Substitutional Lu on the Zr site in ZrMoS4 (zirconium molybdenum sulfide) in Pmmn (1 in 4) was studied in PBE+D3(BJ), where its cell parameter a equals 3.340 angstrom, its unit-cell parameter b equals 11.64 angstrom, its unit-cell parameter c equals 5.913 angstrom, its avg. dopant–NN distance (6 neighbors) equals 2.602 angstrom and its relative variation of the volume per atom equals 0.653 %. AsIn3P2 in I-4m2 was studied in DFT-PBE, where its cell parameter a equals 4.270 angstrom, its unit-cell parameter c equals 18.08 angstrom, its density equals 4.850 g/cm^3, its mean nearest-neighbour distance equals 2.603 angstrom and its minimum distance between any two atoms equals 2.592 angstrom. HfTiSi2 in Pmc21 was studied in DFT-PBE, where its cell parameter a equals 3.719 angstrom, its unit-cell parameter b equals 5.142 angstrom, its unit-cell parameter c equals 6.749 angstrom, its density equals 7.270 g/cm^3, its mean nearest-neighbour distance equals 2.538 angstrom and its minimum distance between any two atoms equals 2.433 angstrom. Within DFT-PBEsol, InAlSb2 (indium aluminum antimonide) in I-42d is found to have a cell parameter a of 6.388 angstrom and a unit-cell parameter c of 12.48 angstrom. Within DFT (LDA), MgS (magnesium sulfide) in P42/mnm is found to have a cell parameter a of 6.732 angstrom, a unit-cell parameter c of 4.036 angstrom, a density of 2.047 g/cm^3, a mean nearest-neighbour distance of 2.405 angstrom and an average distance from S to its 4 nearest neighbors of 2.424 angstrom. As measured, MgS (Fm-3m) has a density of 2.68 g/cm³ (pycnometry). Sc3AlN4 (scandium aluminum nitride) in R-3m was studied in DFT-r2SCAN, where its cell parameter a equals 3.111 angstrom and its unit-cell parameter c equals 30.35 angstrom. Within DFT-PBEsol, substitutional Re on the Nb site in C11b NbSi2 in I4/mmm (1 in 9) is found to have a cell parameter a of 3.247 angstrom, a unit-cell parameter c of 8.111 angstrom, an avg. dopant–NN distance (10 neighbors) of 2.650 angstrom and a relative variation of the volume per atom of -1.492 %. FeB-type LaSi in Pnma was studied in DFT (LDA), where its cell parameter a equals 8.310 angstrom, its unit-cell parameter b equals 3.933 angstrom and its unit-cell parameter c equals 5.947 angstrom. Experiment gives it a = 8.38, b = 3.99, c = 6.02 Å (diffraction, on the paper's own axes). A (001) film of ScN (about 11 Å thick) was studied in DFT-PBE, where its cell parameter a equals 3.189 angstrom, its mean nearest-neighbour distance equals 2.204 angstrom and its height difference Δz between the highest and lowest atoms equals 8.919 angstrom. Within DFT (LDA), Mo substituting for W in W in Im-3m (12.5% Mo) is found to have a cell parameter a of 3.140 angstrom, an avg. dopant–NN distance (8 neighbors) of 2.719 angstrom and a relative variation of the volume per atom of -0.315 %. Substitutional F on the O site (site 3 of 6) in La3YO6 (lanthanum yttrium oxide) in P3m1 (1 in 18) was studied in DFT (LDA), where its cell parameter a equals 3.853 angstrom, its unit-cell parameter c equals 11.62 angstrom, its avg. dopant–NN distance (6 neighbors) equals 2.758 angstrom and its relative variation of the volume per atom equals 0.252 %. Substitutional Si on the N site (site 3 of 3) in Sc5InN6 (scandium indium nitride) in P-3m1 (4.17% Si) was studied in DFT-r2SCAN, where its cell parameter a equals 3.239 angstrom, its unit-cell parameter c equals 15.85 angstrom, its avg. dopant–NN distance (6 neighbors) equals 2.451 angstrom and its relative variation of the volume per atom equals 2.801 %.